First-principles data

DFT (PBEsol) run on InAlPAs in R3m, +3% biaxial (0001) strain at constant perpendicular cell length (remark: without LO-TO splitting) finished: highest optical phonon frequency at Γ = 343 1/cm
SevenNet-0 (machine-learned potential) run on Sr₂RuNbO₆ in P4/mmm, -1.6% isotropic strain within the (110) plane finished: average volume per atom = 13.0 Å³ per atom
PET-MAD-S 1.6+D3(BJ) (machine-learned potential) run on ordered Al₀.₅Ga₀.₅As in Cm finished: average volume per atom = 22.5 Å³ per atom
DFT (PBE) run on PtCrO₂ in R-3m (remark: not the ground state) finished: average volume per atom = 11.5 Å³ per atom
PBE+D3(BJ) run on HfSSe in P2/m, uniaxially strained by -0.5% along [001] (remark: without LO-TO splitting) finished: highest optical phonon frequency at Γ = 311 1/cm
DFT (PBE) run on MnRh in Pm-3m finished: average volume per atom = 14.1 Å³ per atom; vs lab value: volume = 14.20 Å³/atom (diffraction)
DFT (PBEsol) run on Fe2PtNi9 in P4/mmm, +4.5% biaxial strain in the (100) plane finished: c lattice constant = 11.01 Å, ρ_calc = 10.24 g/cc, nearest-neighbor distance averaged over all atoms = 2.444 Å, shortest Ni–X distance (X in the first shell) = 2.408 Å, distance from nickel to the furthest atom in its first coordination sphere = 2.693 Å, (100) out-of-plane strain = -5.640 %
DFT (PBEsol) run on tetragonal lead titanate in P4mm, +1% biaxial (001) strain at constant perpendicular cell length finished: average ε∞ = 6.130, orientationally averaged refractive index in the long-wavelength limit = 2.476, optical birefringence (extraordinary minus ordinary) = -0.065; vs lab value: unstrained PbTiO3 (P4mm): electronic permittivity = 7 (300 K), refractive index = 2.668 (ceramic, at 633 nm, 300 K, ellipsometry)
MACE-MPA-0 (machine-learned potential) run on K2IrF6 in P-3m1 finished: wavenumber of the lowest-lying optical phonon at the Brillouin zone centre (negative if imaginary) = -31.27 1/cm
GFN1-xTB (tight binding) run on rhombohedral bismuth selenide, +2% isotropic strain within the (0001) plane (remark: without LO-TO splitting) finished: highest optical phonon frequency at Γ = 202 1/cm; vs lab value: unstrained Bi2Se3 (R-3m): highest zone-centre phonon = 174.5 cm⁻¹ (single crystal, Raman scattering)
DFT (PBEsol) run on Fe₂PtNi in Pmm2 finished: unit-cell parameter a = 3.616 Å, cell parameter along the b axis = 3.652 Å, c lattice constant = 11.03 Å, ρ_calc = 12.50 g/cc, nearest-neighbor distance averaged over all atoms = 2.564 Å
PET-OMat-S (machine-learned potential) run on Al₃Ga₃P₂As₄ in Cm finished: average volume per atom = 22.7 Å³ per atom
DFT (PBE) run on Ca2PbSnO6 in P4/mmm (remark: doubtful: it includes the strain energy of another functional's geometry) finished: heat of formation = -1.65 eV/atom
DFT-LDA run on MnFeCo6 in P4/mmm, -2.4% uniaxial strain along [110], other dimensions held finished: nearest-neighbor distance averaged over all atoms = 2.340 Å, shortest Fe–X distance (X in the first shell) = 2.340 Å, distance from iron to the furthest atom in its first coordination sphere = 2.398 Å
DFT-LDA run on VSnPtSe₆ in P3m1 finished: calculated E_gap = 0.00 eV
DFT (PBEsol) run on Ge₂ZrSiO₆ in P4/mmm finished: average volume per atom = 11.6 Å³ per atom